Computed values

CrVO4-type PVO4 (Cmcm), no spin
functional: DFT-LDA
calculated band gap Eg: 0.00 eV

Zn₆SeS₂Te₃ (#157), biaxially strained by +1.6% in the (0001) plane
functional: DFT (PBEsol)
lowest optical phonon frequency at Γ (imaginary shown as negative): 47.33 cm-1

wurtzite CdTe, -1.5% uniaxial deformation along [0001], cell otherwise fixed
functional: GLLB-SC
calculated band gap Eg: 1.36 eV
experimental value: CdTe (wurtzite, P63mc): band gap = 1.53 eV (nanostructure, micro-photoluminescence)

strontium niobium zirconium oxide Sr₂NbZrO₆ (#123)
functional: DFT (PBE)
mean atomic volume: 14.0 Å³/atom

Mo₄SSeTe₆ (#156), +1.6% biaxial (0001) strain at constant perpendicular cell length
functional: DFT-LDA
energy relative to the unstrained structure: 5.906 meV per atom
mean in-plane normal stress in the tension-positive convention: 2.852 GPa

H₂ZrTeO₆ (#148)
functional: r2SCAN meta-GGA
E_f: -1.65 eV atom⁻¹

cadmium tin oxide CdSn₂O₅ (#63), biaxially strained by -3% in the (001) plane
functional: DFT (PBE)
maximum first-shell Cd–neighbour separation r_max: 2.526 angstrom
perpendicular strain ε⊥ along the (001) normal: 2.939 %

YReRh2Si2 (Cmmm)
functional: DFT (PBE)
E_f: -0.71 eV atom⁻¹

wurtzite InSb (#186)
functional: PBE+D3
mean atomic volume: 35.2 Å³/atom
experimental value: InSb (F-43m): volume = 34.12 Å³/atom (diffraction)

zirconium aluminum oxide Zr₁₀Al₆O (#162)
functional: DFT (PBE)
lattice parameter a: 8.308 angstrom
lattice parameter c: 5.513 angstrom
mass per unit volume: 5.493 g/cm³
mean nearest-neighbour distance: 2.636 angstrom
minimum distance from Al to its nearest neighbors: 2.872 angstrom
maximum first-shell Al–neighbour separation r_max: 3.586 angstrom

LaYO3 (P3m1)
functional: DFT (PBEsol)
E_f: -3.52 eV atom⁻¹

willemite-II Si₃N₄ (#220), biaxially strained by -3% in the (110) plane
functional: GFN1-xTB (tight binding)
energy relative to the unstrained structure: 24.81 meV per atom
mean in-plane normal stress in the tension-positive convention: -13.08 GPa

WCu₅ intermetallic (#167)
functional: MACE-MPA-0 (machine-learned potential)
E_f: 0.32 eV atom⁻¹

Pt6CuAl (P4/mmm)
functional: EAM (force field)
lowest optical phonon frequency at Γ (imaginary shown as negative): 75.04 cm-1

β-quartz SiO₂, biaxially strained by +1.2% in the (10-10) plane
functional: r2SCAN meta-GGA
lattice parameter c: 5.611 angstrom
mass per unit volume: 2.405 g/cm³
mean nearest-neighbour distance: 1.613 angstrom
minimum distance from O to its nearest neighbors: 1.612 angstrom
maximum first-shell O–neighbour separation r_max: 1.616 angstrom
perpendicular strain ε⊥ along the (10-10) normal: -1.245 %
experimental value: unstrained SiO2 (high quartz (hexagonal), P6222): a = 5.01, c = 5.47 Å (high-temperature form); unstrained SiO2 (β-quartz, P6222): density = 2533 kg/m³ (high-temperature phase)

ordered In₀.₅Al₀.₅N (#122), biaxially strained by +2.4% in the (001) plane
functional: PBEsol+D3(BJ)
energy relative to the unstrained structure: 8.054 meV per atom
mean in-plane normal stress in the tension-positive convention: 4.247 GPa